Computed values

compound; space group; system; experimental value; method; remark; result
ordered Cd0.5Zn0.5Se; #156; -; Cd0.5Zn0.5Se (alloy, F-43m): band gap = 2.1 eV (experimental value quoted from Adachi's 2009 compilation); HSE06@PBE; -; calculated smallest direct gap 1.447 eV
Bi2O2Se; #139; neutral H at an interstitial site, relative to the pure elements, supercell of 25 atoms; -; PBEsol; -; formation energy 1.0 eV
ordered Cs0.5Rb0.5O; #44; -; -; HSE03; doubtful: it includes the strain energy of another functional's geometry; energy of mixing from CsO and RbO in the Immm structure 6.924 meV/atom
AlInB6N8; #8; -; -; PBEsol; -; "mean distance from Al to its 4 nearest neighbours 1.917 Å; mean distance from In to its 4 nearest neighbours 2.063 Å"
CdI2; #166; free-standing 2D crystal, layer number N = 1; -; PBE+D3; -; ionization energy 6.3 eV
ordered Cd0.5Zn0.5S; -; slab model of the (11-20) surface, ~8 Å thick, indexed on the ordered crystal's axes, outermost S replaced by O; -; PBE; -; calculated band gap 1.8 eV
TiZrPTe2; #12; free-standing 2D crystal, layer number N = 1; -; PBE+D3(BJ); -; cleavage energy 0.6 J/m²
CSi3; P3m1; Al substituting for C (site 1 of 2), 1 in 8; -; PBE; -; substitution energy 1.4 eV